Calculations on Cr2Ir (Fd-3m) (biaxially strained by -0.5% in the (001) plane) with r²SCAN yield a density of 13.57 g/cm³, a mean distance to the nearest neighbour of 2.468 Å, a shortest distance from Ir to its first shell of neighbours of 2.738 Å, a longest distance from Ir to its first shell of neighbours of 2.866 Å and a strain normal to the (001) plane of 0.462 %.

With HSE, we obtain for ZrSi2 (Cmcm) (+2.25% strain applied along the [100] axis) (remark: doubtful: the k-mesh, or the interpolation on it, may be too coarse) a density of states within about 0.2 eV of the Fermi level of 0.243 states/eV per atom.

Calculations on SrMnSb2 (P4/nmm) (biaxially strained by +1.5% in the (001) plane) with GGA-PBEsol yield a largest spin moment on one atom of 3.573 μB, an energy relative to the unstrained cell of 3.451 meV/atom and a mean in-plane stress, positive in tension of 1.410 GPa. In the lab, unstrained SrMnSb2 (orthorhombic Pnma) shows an ordered moment of 3.8 μB (for Mn, neutron diffraction).

Calculations on C22H24S2 (P-1) with DD-r2SCANH yield a calculated band gap of 4.8 eV.

Calculations on CoTiO3 (Pnma) with GGA-PBEsol yield a formation energy of -2.1 eV/atom. Experiment gives CoTiO3 (R-3) a formation enthalpy of -1208 kJ/mol (298 K, Kubaschewski's thermochemical tables).

With MACE-MPA-0 (machine-learned potential), we obtain for Co2Ni2GeSi (P4/mmm) a shear modulus (Hill average) of 48.12 GPa, a Young's modulus (Hill average) of 131.7 GPa, an elastic constant C11 of 229.8 GPa, an elastic constant C12 of 130.7 GPa, an elastic constant C13 of 136.1 GPa and an elastic constant C33 of 230.5 GPa.

With GGA-PBEsol, we obtain for Ba3Mn2O3S4 (P63) (lattice fixed to that of Ba3V2O3S4) a density of states within about 0.4 eV of the Fermi level of 0.390 states/eV per atom, a spin polarisation near the Fermi level of 34.75 % and a largest spin moment on one atom of 3.100 μB.

With rev-vdW-DF2, we obtain for Sn2HfSiO6 (R3) a volume of 15 Å³/atom.

With HSE, we obtain for K2HfPoO6 (Fm-3m) a calculated band gap of 2.4 eV.

Calculations on SrLuAgSSe2 (Cmcm) with SevenNet-0 (machine-learned potential) yield a volume of 24 Å³/atom.

With GGA-PBEsol, we obtain for PbSnMgTe3 (C2/m) (57% unlike-species pairs, C2 ordering) (remark: doubtful: a label or description may not fit the structure that was computed) a median energy of the optical transitions of 2.162 eV and an energy relative to the Imm2 order of -6.601 meV/atom.

Calculations on Mg3RuPd2Ge3 (P-62m) with GGA-PBEsol yield a lowest optical phonon at the zone centre (negative if imaginary) of 103.0 cm⁻¹.

Calculations on BaCu2O3 (Cmmm) with MS0 yield a density of states within about 0.4 eV of the Fermi level of 0.285 states/eV per atom.

With GGA-PBEsol, we obtain for FePtNi14 (Amm2) a density of states within about 0.4 eV of the Fermi level of 1.436 states/eV per atom, a spin polarisation near the Fermi level of -60.39 % and a largest spin moment on one atom of 2.760 μB.

Calculations on SnTe (Pnma) with HSE06+BSE yield a median energy of the optical transitions of 2.287 eV.

Calculations on NiPd2Fe (P4/mmm) (biaxially strained by +2% in the (001) plane) with r²SCAN yield a mean in-plane stress, positive in tension of 3.346 GPa.

With HSE06+D3, we obtain for C13H6Cl2N3O2 (P21/c) (-4.5% biaxial strain in the (001) plane) a calculated smallest direct gap of 1.264 eV.

With PET-MAD-S 1.6 (machine-learned potential), we obtain for Ag3AlF8 (C222) a volume of 15 Å³/atom.

Calculations on GaSe (Pnnm) with rev-vdW-DF2 yield a calculated smallest direct gap of 1.348 eV. Experimentally, GaSe (phase not stated) has a smallest direct gap of 2.11 eV (77 K, at zone centre, electroreflectance).

Calculations on CaInAsSe (R3m) with SevenNet-0 (machine-learned potential) yield a volume of 33 Å³/atom.

Calculations on cubic BaTiO3 (under an applied pressure of 12 GPa) with PET-OMat-S (machine-learned potential) yield a volume of 12 Å³/atom. Experiment gives BaTiO3 (Pm-3m) at ambient pressure a volume of 12.87 Å³/atom (diffraction).

With MACE-MPA-0 (machine-learned potential), we obtain for Y4AuHg (P4/mmm) a volume of 28 Å³/atom.

With GGA-PBEsol, we obtain for B6NP4As (P3m1) (under an applied pressure of 5 GPa) (remark: doubtful: the gap is so narrow that the bands may be inverted) a mean electron effective mass of 0.29 m_e.

With rev-vdW-DF2, we obtain for Hf2VS6 (R-3) (biaxially strained by +1.5% in the (0001) plane) a strain normal to the (0001) plane of -0.814 %.

With HSE, we obtain for Zr4Nb5 (P-3m1) a volume of 20 Å³/atom.

Calculations on Hf2Zr2Al3 (P6/mmm) with r²SCAN yield a volume of 19 Å³/atom.

With vdW-DF-cx, we obtain for CsLaTi2O6 (P4/mmm) a calculated smallest direct gap of 1.729 eV.

Calculations on LaPdPtGe2 (C2) with optB88-vdW (remark: doubtful: it includes the strain energy of another functional's geometry) yield a formation energy of -0.8 eV/atom.

Calculations on Cs4Au2SbP (Amm2) with TM yield a formation energy of -0.5 eV/atom.

Calculations on Mg4SnSiO8 (P3m1) (-1% strain applied along the [1-100] axis) with r²SCAN yield a lattice constant a of 5.978 Å, a lattice constant c of 5.017 Å, a density of 3.947 g/cm³, a mean distance to the nearest neighbour of 1.855 Å, a shortest distance from O to its first shell of neighbours of 1.645 Å and a longest distance from O to its first shell of neighbours of 2.126 Å.

With RPA@r2SCAN, we obtain for FeIr2Al3 (P4/mmm) (remark: doubtful: it includes the strain energy of another functional's geometry) a formation energy of -0.8 eV/atom.

With SevenNet-l3i5 (machine-learned potential), we obtain for Cs2LiAlH6 (Fm-3m) a volume of 15 Å³/atom.